{"formula": "AgCl₆Cs₂Y", "sg": "I4/mmm", "case": "S_Cl, 1 in 18", "xc": "PET-OMat-S+D3(BJ) (machine-learned potential)", "substitution energy E_sub [eV]": 2.9}
{"formula": "InN₅Sc₃Y", "sg": "Imm2", "case": "(010) surface plane, 4.6 Å film", "xc": "PBEsol", "surface energy per unit area [J/m²]": 1.1}
{"formula": "ordered Ta₀.₅Nb₀.₅As₀.₅P₀.₅", "sg": "Imm2", "case": "(010) surface plane, 10.2 Å film", "xc": "PBEsol", "surface energy per unit area [J/m²]": 2.8}
{"formula": "rutile titanium dioxide", "case": "(100) surface plane, 13.8 Å film", "measured": "TiO2 (rutile, P42/mnm): electron affinity 3.9 eV (approximate)", "xc": "HSEsol", "EA [eV]": 5.0}
{"formula": "ordered Zn₀.₅Cd₀.₅TiO₃", "sg": "R3", "xc": "SevenNet-0 (machine-learned potential)", "cell volume per atom [Å^3/atom]": 11}
{"formula": "As₃GaIn₅P₃", "sg": "Pm", "xc": "LDA", "cell volume per atom [Å^3/atom]": 25}
{"formula": "BiLaO₆Sc₂", "sg": "R3", "case": "V_Sc× (site 2 of 2), 30-atom cell, from the pure elements", "xc": "revPBE", "remark": "doubtful: it includes the strain energy of another functional's geometry", "E_f [eV]": 11.6}
{"formula": "HfSiO4", "sg": "Cmmm", "case": "(010) surface, 13.0 Å film", "xc": "BLYP", "valence band maximum below the vacuum level [eV]": 7.1}
{"formula": "CaLaSn", "sg": "P6₃/mmc", "case": "V_Ca×, 36-atom cell", "xc": "r2SCAN", "DOS near EF (about ±0.4 eV) [states/eV per atom]": 0.579}
{"formula": "ordered Cd₀.₅Zn₀.₅Te", "sg": "R3m", "xc": "LDA", "cell volume per atom [Å^3/atom]": 31}
{"formula": "AgCuTi₂", "sg": "P4mm", "xc": "PBEsol", "heat of formation [eV per atom]": -0.1}
{"formula": "ordered TiPtGe₀.₅Si₀.₅", "sg": "R3m", "case": "Ge_Ti× (site 1 of 2), 24-atom cell, from the pure elements", "xc": "LDA", "remark": "doubtful: it includes the strain energy of another functional's geometry", "E_f [eV]": 2.4}
{"formula": "Ga₆La₂Mn", "case": "(111) thin film, about 10 Å thick (on the ordered crystal's own axes), with Al for the outermost Ga", "xc": "PBE", "magnetic moment [μB per atom]": 0.2}
{"formula": "Fe₃NiO₄", "sg": "Pm3̄m", "xc": "SevenNet-l3i5 (machine-learned potential)", "modulus of rigidity (Hill average) [GPa]": 37.76, "Hill-averaged Young's modulus [GPa]": 103.8, "highest zone-center phonon frequency of the computed cell [cm-1]": 340.6, "mixing enthalpy with respect to Fm3̄m FeO and Fm3̄m NiO [meV/atom]": 94.37, "Hill-averaged Poisson ratio": 0.375, "polycrystalline longitudinal elastic wave velocity vl [km/s]": 5.707}
{"formula": "AgAuCu₂Sn₂", "sg": "I4mm", "xc": "PET-MAD-S 1.6 (machine-learned potential)", "modulus of rigidity (Hill average) [GPa]": 24.75, "Hill-averaged Young's modulus [GPa]": 67.61, "single-crystal elastic constant C11 [GPa]": 106.7, "single-crystal elastic constant C12 [GPa]": 55.19, "single-crystal elastic constant C13 [GPa]": 76.47, "single-crystal elastic constant C33 [GPa]": 154.2}
{"formula": "CIY", "sg": "C2/m", "case": "freestanding sheet, 2 layers", "xc": "LDA", "work function Φ [eV]": 4.7}
{"formula": "cerussite (lead carbonate)", "sg": "Pnma", "measured": "volume 13.50 Å³/atom (diffraction)", "xc": "PET-MAD-S 1.6 (machine-learned potential)", "cell volume per atom [Å^3/atom]": 14}
{"formula": "Ag₂AsPbSr₂", "sg": "P6̄m2", "case": "(112̄0) surface plane, 4.7 Å film", "xc": "PBE", "average nearest-neighbor distance [Å]": 2.887, "extent of the slab's atomic coordinates along the surface normal [Å]": 3.176, "smallest interatomic separation [Å]": 2.608}
{"formula": "cubic strontium titanate", "case": "V_Sr×, 40-atom cell", "measured": "undoped SrTiO3 (cubic perovskite, Pm-3m): band gap 3.2 eV", "xc": "MS2", "theoretical largest energy gap near the Fermi level [eV]": 2.355, "theoretical occupied-unoccupied gap [eV]": 0.000}
{"formula": "ordered Sc₀.₈In₀.₂N", "sg": "Immm", "case": "(010) surface plane, 9.0 Å film", "xc": "r2SCAN", "valence band maximum below the vacuum level [eV]": 4.0}
{"formula": "Ge11Si3", "sg": "Cm", "case": "P substituting for Si (site 2 of 3), 1 in 9", "xc": "PBE", "theoretical occupied-unoccupied gap [eV]": 0.000}
{"formula": "θ-alumina", "case": "(100) surface plane, 11.6 Å film", "xc": "r2SCAN", "valence band maximum below the vacuum level [eV]": 7.3}
{"formula": "BiMg₃", "sg": "Pm3̄m", "case": "Cd_Bi, 25% Cd", "xc": "PBEsol", "DOS near EF (about ±0.4 eV) [states/eV per atom]": 0.414}
{"formula": "hexagonal La2O3", "sg": "P-3m1", "case": "Gd substituting for La, 1 in 12", "xc": "PBE", "total magnetization of the cell [μ_B]": 7, "largest local magnetic moment (spin contribution) [μ_B]": 6.772}